DFT-PBEsol predicts that Pd (space group Fm-3m) has a volume of 14.6 Å^3/atom. Experimentally, Pd (Fm-3m) has a volume of 14.71 Å³/atom (diffraction).